Q: What does DFT (PBEsol) give for Sc<sub>2</sub>ZrO (P6<sub>3</sub>/mmc)?
A: The mean density of states in a window of roughly ±0.2 eV centred on E<sub>F</sub> is 0.770 states/eV per atom, the Voigt–Reuss–Hill shear modulus is 59.19 GPa, the Young's modulus (Voigt–Reuss–Hill average) is 149.9 GPa, the C<sub>11</sub> is 207.7 GPa, the C<sub>12</sub> is 65.10 GPa and the C<sub>13</sub> is 52.35 GPa.

Q: What does HSE06+D3 give for 4H-SnS2 (P63mc)?
A: The theoretical VBM–CBM gap is 2.35 eV.
In experiments on SnS2 (P63mc), the band gap is 2.22 eV (4-layer polytype, optical absorption).

Task: estimate the DFT (PBEsol) result for YGeNO<sub>2</sub> (Imma).
Answer: hole conductivity effective mass (directional harmonic mean) 0.724 m₀

Q: What does WC give for VCu<sub>3</sub> (Pm-3m) (using the VIr<sub>3</sub> cell parameters)?
A: The magnetic moment per atom is 0.78 Bohr magnetons per atom.

Q: What does BLYP give for SrRuCoAs<sub>2</sub> (I-4m2)?
A: The cell volume per atom is 20.7 Å³ per atom.

Q: What does rVV10 give for HHgCl3 (P-1)?
A: The B<sub>0</sub> is 12 GPa.

Q: What does DFT (PBEsol) give for CaZnAl (P-62m)?
A: The mean density of states in a window of roughly ±0.2 eV centred on E<sub>F</sub> is 0.459 states/eV per atom, the Voigt–Reuss–Hill shear modulus is 37.54 GPa, the Young's modulus (Voigt–Reuss–Hill average) is 91.35 GPa, the C<sub>11</sub> is 91.48 GPa, the C<sub>12</sub> is 31.04 GPa and the C<sub>13</sub> is 36.70 GPa.

Q: What does PET-MAD-S 1.6+D3(BJ) (machine-learned potential) give for silicon dioxide (I-42d)?
A: The cell volume per atom is 14.6 Å³ per atom.
When SiO2 (P3221) is measured, the volume is 13.03 Å³/atom (diffraction).

Q: What does r²SCAN+D3(BJ) give for Ac<sub>2</sub>SeSBr<sub>2</sub> (P-4m2)?
A: The theoretical minimum vertical band gap is 3.619 eV.

Task: estimate the MACE-MPA-0 (machine-learned potential) result for NbTi<sub>2</sub>SiC<sub>4</sub> (P3m1).
Answer: C<sub>44</sub> 45.59 GPa, ν<sub>H</sub> 0.350, longitudinal sound velocity v<sub>l</sub> (polycrystalline) 7.202 km/s, isotropic aggregate V<sub>S</sub> 3.460 km/s and elastic Debye temperature θ<sub>D</sub> 494.3 K

Q: What does rMS-RPBEl give for L12 Pt<sub>3</sub>Sn (Pm-3m) (+1% biaxial strain in (111), no Poisson relaxation)?
A: The mean density of states in a window of roughly ±0.2 eV centred on E<sub>F</sub> is 0.317 states/eV per atom, the average band velocity magnitude at E<sub>F</sub> is 3.122 10⁵ m/s, the energy difference ΔE with respect to the unstrained lattice is 4.772 meV/atom and the average in-plane stress (tensile positive) is 4.825 GPa.

Q: What does DFT (PBEsol) give for MgNb<sub>2</sub>Ru<sub>3</sub> (P4/mmm)?
A: The C<sub>44</sub> is 82.38 GPa, the ν<sub>H</sub> is 0.283, the longitudinal sound velocity v<sub>l</sub> (polycrystalline) is 5.766 km/s, the isotropic aggregate V<sub>S</sub> is 3.172 km/s and the elastic Debye temperature θ<sub>D</sub> is 423.4 K.

Task: estimate the DFT (r2SCAN) result for HfNiSi<sub>4</sub> (R-3m).
Answer: ρ(300 K) 33.6 μΩ cm

Q: What does PET-OMat-S (machine-learned potential) give for MgCdZn3S5 (R3m) (+1% biaxial strain in the (0001) plane)?
A: The cell volume per atom is 22.2 Å³ per atom.

Task: estimate the DFT (r2SCAN) result for MgZrMn<sub>4</sub> (F-43m).
Answer: enthalpy of formation 0.28 eV atom⁻¹

Q: What does r²SCAN+rVV10 give for niobium disulphide (P6<sub>3</sub>/mmc) (remark: doubtful: it includes the strain energy of another functional's geometry)?
A: The enthalpy of formation is -1.27 eV atom⁻¹.
Experiment gives NbS2 (phase not stated) a formation enthalpy of -356 kJ/mol (298.15 K).

Q: What does DFT (r2SCAN) give for Y<sub>5</sub>Ag (P4/mmm)?
A: The enthalpy of formation is -0.07 eV atom⁻¹.

Task: estimate the r²SCAN+SOC result for MnP-type zirconium monotelluride.
Answer: cell volume per atom 24.8 Å³ per atom
As measured, it has a volume of 24.20 Å³/atom (293 K, diffraction).

Q: What does DFT (r2SCAN) give for NiAlP (F-43m)?
A: The B<sub>0</sub> is 150 GPa.

Task: estimate the DFT (r2SCAN) result for Nb<sub>2</sub>TaC<sub>3</sub> (Immm).
Answer: e-ph coupling constant 0.926 and electron mean free path λ (300 K) 3.497 nm

Task: estimate the SCAN+rVV10 result for B20 nickel monosilicide (-2% (001) biaxial strain).
Answer: mean density of states in a window of roughly ±0.2 eV centred on E<sub>F</sub> 0.289 states/eV per atom, energy difference ΔE with respect to the unstrained lattice 6.572 meV/atom and average in-plane stress (tensile positive) -4.001 GPa

Q: What does BEEF-vdW give for Ag<sub>4</sub>Al<sub>3</sub> (Immm) (+1% (001) biaxial strain)?
A: The cell volume per atom is 17.5 Å³ per atom.

Q: What does hybrid DFT (HSE06) give for SrCaS2 (R-3m) (+3% biaxial strain in the (10-10) plane, other dimensions held)?
A: The theoretical minimum vertical band gap is 4.167 eV.

Q: What does PET-OMAD-S (machine-learned potential) give for CdGa<sub>4</sub>Sb<sub>4</sub>Te (R3m)?
A: The cell volume per atom is 29.6 Å³ per atom.

Task: estimate the DFT (r2SCAN) result for LaIrIn<sub>3</sub> (I4mm) (remark: doubtful: it relaxed to a cell whose proportions differ from the given one's by over 8%).
Answer: cell volume per atom 24.6 Å³ per atom

Task: estimate the DFT (r2SCAN) result for FeRu<sub>3</sub>Ga<sub>12</sub> (Amm2).
Answer: cell volume per atom 17.0 Å³ per atom

Task: estimate the hybrid DFT (HSE06) result for rutile stannic oxide (uniaxial strain ε = +3.6% along [001]).
Answer: theoretical VBM–CBM gap 2.53 eV
When unstrained SnO2 (P42/mnm) is measured, the band gap is 3.5 eV (approximate).

Task: estimate the hybrid DFT (HSE06) result for TaMoSi2As2 (P4mm).
Answer: theoretical VBM–CBM gap 0.00 eV

Task: estimate the GW (G₀W₀@r²SCAN) result for BeCd<sub>3</sub>S<sub>2</sub>Se<sub>2</sub> (R3m) (+0.5% (10-10) biaxial strain).
Answer: theoretical minimum vertical band gap 1.883 eV

Q: What does DFT (LDA) give for CsKPdCl<sub>4</sub> (Pmmm)?
A: The enthalpy of formation is -1.71 eV atom⁻¹.

Task: estimate the DFT (PBEsol) result for MgTlAsCl<sub>6</sub> (P312).
Answer: theoretical minimum vertical band gap 3.171 eV

Task: estimate the EAM (force field) result for TaW5 (Cmmm) (at 3 GPa).
Answer: lowest optical phonon frequency at Γ (imaginary shown as negative) 123.0 1/cm